Simulation summary

- Mg1 S1 (P4$_{2}$/mnm): MACE-MPA-0 (machine-learned potential) mean atomic volume 24 Å3/atom [experimental value: Mg1 S1 (Fm-3m): volume = 17.61 Å³/atom (diffraction)]
- Hg2STe (R3m), (11-20) surface, 4.4 Å film: DFT-PBE EA 3.9 eV
- CuSb4AlTe8 (C2/m), sheet, 1 layer: DFT (LDA) (remark: doubtful: the gap is so narrow that the bands may be crossed or inverted) theoretical electronic band gap 0.0 eV
- ordered Ba$_{0.75}$Sr$_{0.25}$Cl$_{2}$ (Pm-3m): DFT (LDA) effective mass of electrons 0.44 m0
- Mg1 Sn1 Te4 Ti1 (R3m): rVV10 cell parameter a 4.177 Å, cell parameter along the c axis 42.39 Å, density ρ 5.454 g/cm^3, ⟨d$_{NN}$⟩ 2.876 Å, average interlayer spacing 14.13 Å
- Pb1 S2 Zn1(11-20) surface (R3m), t$_{film}$ = 7.8 Å: DFT-r2SCAN theoretical electronic band gap 2.0 eV
- L12 Ni3Fe (Pm-3m), Mn substituting for Fe, 1 in 8: DFT-PBE DOS within ~0.4 eV of E$_{F}$ 0.854 states/eV per atom, spin polarization near the Fermi level -52.22 %, M$_{tot}$ per cell 38.41 μ_B, largest on-site spin moment 3.347 μ_B
- delafossite CuAlO2 (R-3m): MACE-MPA-0 (machine-learned potential) mean atomic volume 10 Å3/atom [experimental value: volume = 10.04 Å³/atom (diffraction)]
- Pb2 Se2 Sn1 Te1(110) surface (I4/mmm), t$_{film}$ = 9.2 Å: DFT-PBE (remark: doubtful: it includes the strain energy of another functional's geometry) surface energy 0.2 J m-2
- ordered Sc$_{0.5}$In$_{0.5}$N, (11-20) surface slab, roughly 7 Å in thickness, outermost Sc sites occupied by Y: DFT-HSE06 EA 2.6 eV
- Te4TiGeO12 (P-1): DFT-PBEsol density ρ 4.934 g/cm^3, ⟨d$_{NN}$⟩ 1.898 Å, cell parameter a 5.305 Å, b lattice parameter 6.947 Å, cell parameter along the c axis 7.518 Å, average nearest-neighbor distance around Ge (CN = 6) 1.902 Å
- BaSrMgTeO6 (F-43m), neutral Te vacancy, 40-atom cell, from the pure elements: SevenNet-l3i5 (machine-learned potential) formation energy 12.7 eV